[PET-OMat-S (machine-learned potential)] CoPd₃AgCd₃ (P4mm): polycrystalline shear modulus in the Voigt-Reuss-Hill approximation = 30.16 GPa, Young's modulus E in the Hill approximation = 81.76 GPa, second-order elastic constant C11 = 122.3 GPa, second-order elastic constant C12 = 70.59 GPa, second-order elastic constant C13 = 86.20 GPa, second-order elastic constant C33 = 119.5 GPa
[PET-OMAD-S+D3(BJ) (machine-learned potential)] In₅Al₂SbAs₆ (Imm2): polycrystalline shear modulus in the Voigt-Reuss-Hill approximation = 25.30 GPa, Young's modulus E in the Hill approximation = 66.54 GPa, Poisson's ratio (Hill) = 0.315, Vickers hardness HV from an empirical formula = 3.821 GPa, polycrystalline longitudinal sound velocity = 4.182 km s⁻¹, speed of sound (shear waves, polycrystal) = 2.174 km s⁻¹
[PBEsol] ordered MgTe₀.₅S₀.₅ (P4/mmm): polycrystalline shear modulus in the Voigt-Reuss-Hill approximation = 41.15 GPa, Young's modulus E in the Hill approximation = 100.5 GPa, second-order elastic constant C11 = 115.0 GPa, second-order elastic constant C12 = 36.40 GPa, second-order elastic constant C13 = 27.48 GPa
[MACE-MPA-0 (machine-learned potential)] ordered Sn₀.₅Ge₀.₂₅Si₀.₂₅O₂ (C2): polycrystalline shear modulus in the Voigt-Reuss-Hill approximation = 18.40 GPa, Young's modulus E in the Hill approximation = 40.67 GPa
[SevenNet-l3i5 (machine-learned potential)] Ni₇Au (P4/mmm): polycrystalline shear modulus in the Voigt-Reuss-Hill approximation = 65.31 GPa, Young's modulus E in the Hill approximation = 176.7 GPa, second-order elastic constant C11 = 285.3 GPa, second-order elastic constant C12 = 129.5 GPa, second-order elastic constant C13 = 177.6 GPa, second-order elastic constant C33 = 258.5 GPa
[MACE-MPA-0 (machine-learned potential)] PdFePtNi₉ (P4mm): polycrystalline shear modulus in the Voigt-Reuss-Hill approximation = 91.73 GPa, Young's modulus E in the Hill approximation = 239.5 GPa, second-order elastic constant C11 = 282.4 GPa, second-order elastic constant C12 = 165.5 GPa, second-order elastic constant C13 = 167.6 GPa, second-order elastic constant C33 = 279.4 GPa
[PET-MAD-S 1.6 (machine-learned potential)] TaSbO₅ (Pmc2₁): polycrystalline shear modulus in the Voigt-Reuss-Hill approximation = 29.34 GPa, Young's modulus E in the Hill approximation = 69.60 GPa
[PBEsol] ZrSiO₄ (I-4m2): polycrystalline shear modulus in the Voigt-Reuss-Hill approximation = 63.31 GPa, Young's modulus E in the Hill approximation = 171.9 GPa, second-order elastic constant C11 = 324.5 GPa, second-order elastic constant C12 = 120.2 GPa, second-order elastic constant C13 = 151.1 GPa; vs measured: ZrSiO4 (zircon, I41/amd): shear modulus 108.92 GPa (single crystal, 298 K, Hill average from single-crystal elastic constants, ultrasonic pulse), Young's modulus 230 GPa (298 K)
[SevenNet-0 (machine-learned potential)] In2CO (P3m1): polycrystalline shear modulus in the Voigt-Reuss-Hill approximation = 36.48 GPa, Young's modulus E in the Hill approximation = 98.42 GPa, second-order elastic constant C11 = 170.4 GPa, second-order elastic constant C12 = 103.0 GPa, second-order elastic constant C13 = 73.45 GPa, second-order elastic constant C33 = 147.3 GPa
[PET-OMAD-S (machine-learned potential)] Ti₂NbTa₂Si₅ (R3m): polycrystalline shear modulus in the Voigt-Reuss-Hill approximation = 45.53 GPa, Young's modulus E in the Hill approximation = 123.2 GPa, second-order elastic constant C11 = 205.9 GPa, second-order elastic constant C12 = 89.18 GPa, second-order elastic constant C13 = 128.8 GPa, second-order elastic constant C33 = 156.5 GPa
[PET-MAD-S 1.6 (machine-learned potential)] TaW (Imma): polycrystalline shear modulus in the Voigt-Reuss-Hill approximation = 70.30 GPa, Young's modulus E in the Hill approximation = 186.9 GPa, Poisson's ratio (Hill) = 0.330, polycrystalline longitudinal sound velocity = 3.927 km s⁻¹, speed of sound (shear waves, polycrystal) = 1.979 km s⁻¹, θD from elastic constants = 257.6 K
[PET-OMAD-S (machine-learned potential)] Nb₃W₃Zn₄ (Amm2): polycrystalline shear modulus in the Voigt-Reuss-Hill approximation = 68.79 GPa, Young's modulus E in the Hill approximation = 185.6 GPa
[PET-OMat-S (machine-learned potential)] Ta3SbN4O4 (Cm): polycrystalline shear modulus in the Voigt-Reuss-Hill approximation = 71.93 GPa, Young's modulus E in the Hill approximation = 193.6 GPa, Poisson's ratio (Hill) = 0.346, polycrystalline longitudinal sound velocity = 6.228 km s⁻¹, speed of sound (shear waves, polycrystal) = 3.025 km s⁻¹, θD from elastic constants = 421.8 K
[PET-OMat-S (machine-learned potential)] Hf₂NbCN₂ (I4mm): polycrystalline shear modulus in the Voigt-Reuss-Hill approximation = 148.5 GPa, Young's modulus E in the Hill approximation = 373.4 GPa, second-order elastic constant C11 = 453.1 GPa, second-order elastic constant C12 = 203.9 GPa, second-order elastic constant C13 = 126.6 GPa, second-order elastic constant C33 = 492.4 GPa
[PET-OMat-S (machine-learned potential)] TiCrN₂ (P3m1): polycrystalline shear modulus in the Voigt-Reuss-Hill approximation = 139.3 GPa, Young's modulus E in the Hill approximation = 348.6 GPa, highest zone-center phonon frequency of the computed cell = 570.8 cm-1, configurational energy (P-3m1 ordering taken as zero) = -1.996 meV per atom, Poisson's ratio (Hill) = 0.251, polycrystalline longitudinal sound velocity = 8.508 km s⁻¹
[MACE-MPA-0 (machine-learned potential)] SrSm (R-3m): polycrystalline shear modulus in the Voigt-Reuss-Hill approximation = 9.81 GPa, Young's modulus E in the Hill approximation = 25.43 GPa, second-order elastic constant C11 = 45.02 GPa, second-order elastic constant C12 = 12.75 GPa, second-order elastic constant C13 = 5.97 GPa, second-order elastic constant C33 = 47.57 GPa
[PBEsol] Al₃As₂Sb (P3m1): polycrystalline shear modulus in the Voigt-Reuss-Hill approximation = 34.79 GPa, Young's modulus E in the Hill approximation = 88.39 GPa, second-order elastic constant C11 = 116.3 GPa, second-order elastic constant C12 = 40.11 GPa, second-order elastic constant C13 = 34.51 GPa
[r²SCAN+D3(BJ)] hexagonal CdSe: polycrystalline shear modulus in the Voigt-Reuss-Hill approximation = 14.36 GPa, Young's modulus E in the Hill approximation = 39.54 GPa, second-order elastic constant C11 = 73.79 GPa, second-order elastic constant C12 = 46.74 GPa, second-order elastic constant C13 = 39.61 GPa; vs measured: shear modulus 15.29 GPa (polycrystal, 295 K, from pulse-echo speeds of sound), Young's modulus 42 GPa, C11 70.46 GPa (hexagonal, single crystal, 298 K), C12 45.2 GPa (hexagonal, single crystal, constant electric field), C13 39.4 GPa
[MACE-MPA-0 (machine-learned potential)] CeNO4 (Cmcm): polycrystalline shear modulus in the Voigt-Reuss-Hill approximation = 19.42 GPa, Young's modulus E in the Hill approximation = 51.37 GPa, Poisson's ratio (Hill) = 0.323, polycrystalline longitudinal sound velocity = 4.609 km s⁻¹, speed of sound (shear waves, polycrystal) = 2.357 km s⁻¹, θD from elastic constants = 304.1 K
[LDA] lonsdaleite-type Sn: polycrystalline shear modulus in the Voigt-Reuss-Hill approximation = 24.37 GPa, Young's modulus E in the Hill approximation = 62.19 GPa, second-order elastic constant C11 = 82.25 GPa, second-order elastic constant C12 = 32.48 GPa, second-order elastic constant C13 = 22.95 GPa, second-order elastic constant C33 = 94.91 GPa; vs measured: Sn (I41/amd): Young's modulus 44.3 GPa (298 K, commercially pure); Sn (body-centred tetragonal, I41/amd): shear modulus 19 GPa
[r²SCAN+D3(BJ)-ATM] Al₂NP (R3m): polycrystalline shear modulus in the Voigt-Reuss-Hill approximation = 67.30 GPa, Young's modulus E in the Hill approximation = 171.1 GPa, second-order elastic constant C11 = 217.8 GPa, second-order elastic constant C12 = 69.12 GPa, second-order elastic constant C13 = 62.96 GPa, second-order elastic constant C33 = 305.3 GPa
[MACE-MPA-0 (machine-learned potential)] CuAlSi₂O₆ (C2/c): polycrystalline shear modulus in the Voigt-Reuss-Hill approximation = 27.06 GPa, Young's modulus E in the Hill approximation = 70.30 GPa
[PET-OMAD-S (machine-learned potential)] TaPtSi₂ (Pmn2₁): polycrystalline shear modulus in the Voigt-Reuss-Hill approximation = 50.28 GPa, Young's modulus E in the Hill approximation = 139.0 GPa
[PET-OMat-S (machine-learned potential)] FeCoNi₂ (P-3m1): polycrystalline shear modulus in the Voigt-Reuss-Hill approximation = 83.24 GPa, Young's modulus E in the Hill approximation = 215.4 GPa, second-order elastic constant C11 = 290.7 GPa, second-order elastic constant C12 = 141.4 GPa, second-order elastic constant C13 = 86.50 GPa, second-order elastic constant C33 = 356.3 GPa
[SevenNet-0 (machine-learned potential)] Ba2Ag2PBi (P-6m2): polycrystalline shear modulus in the Voigt-Reuss-Hill approximation = 13.98 GPa, Young's modulus E in the Hill approximation = 37.46 GPa, second-order elastic constant C11 = 66.03 GPa, second-order elastic constant C12 = 44.02 GPa, second-order elastic constant C13 = 23.16 GPa, second-order elastic constant C33 = 49.82 GPa
[PET-OMat-S (machine-learned potential)] Mo₂Ni₃Ag₃ (Pm): polycrystalline shear modulus in the Voigt-Reuss-Hill approximation = 33.59 GPa, Young's modulus E in the Hill approximation = 93.21 GPa, Poisson's ratio (Hill) = 0.388, polycrystalline longitudinal sound velocity = 4.312 km s⁻¹, speed of sound (shear waves, polycrystal) = 1.848 km s⁻¹, θD from elastic constants = 254.4 K
[MACE-MPA-0 (machine-learned potential)] Mg₁₀AlAs (Amm2): polycrystalline shear modulus in the Voigt-Reuss-Hill approximation = 10.06 GPa, Young's modulus E in the Hill approximation = 28.02 GPa
[MACE-MPA-0 (machine-learned potential)] Zr₂SiN₃ (P-3m1): polycrystalline shear modulus in the Voigt-Reuss-Hill approximation = 93.38 GPa, Young's modulus E in the Hill approximation = 248.3 GPa, second-order elastic constant C11 = 322.5 GPa, second-order elastic constant C12 = 179.7 GPa, second-order elastic constant C13 = 195.8 GPa, second-order elastic constant C33 = 417.3 GPa
[PET-OMat-S (machine-learned potential)] Co₃Fe (Pm-3m): polycrystalline shear modulus in the Voigt-Reuss-Hill approximation = 76.09 GPa, Young's modulus E in the Hill approximation = 200.4 GPa, second-order elastic constant C11 = 234.8 GPa, second-order elastic constant C12 = 156.7 GPa, second-order elastic constant C44 = 118.7 GPa, Poisson's ratio (Hill) = 0.317
[EAM (force field)] MoCo₂ (Fd-3m): polycrystalline shear modulus in the Voigt-Reuss-Hill approximation = 70.10 GPa, Young's modulus E in the Hill approximation = 185.7 GPa, second-order elastic constant C11 = 247.9 GPa, second-order elastic constant C12 = 140.2 GPa, second-order elastic constant C44 = 83.63 GPa, Poisson's ratio (Hill) = 0.324
[PET-OMAD-S (machine-learned potential)] Na2SiMoO6 (R-3): polycrystalline shear modulus in the Voigt-Reuss-Hill approximation = 129.7 GPa, Young's modulus E in the Hill approximation = 314.9 GPa, Poisson's ratio (Hill) = 0.213, polycrystalline longitudinal sound velocity = 8.949 km s⁻¹, speed of sound (shear waves, polycrystal) = 5.402 km s⁻¹, θD from elastic constants = 827.1 K
[PET-OMat-S (machine-learned potential)] Mn₂NiSn (Ama2): polycrystalline shear modulus in the Voigt-Reuss-Hill approximation = 69.70 GPa, Young's modulus E in the Hill approximation = 155.0 GPa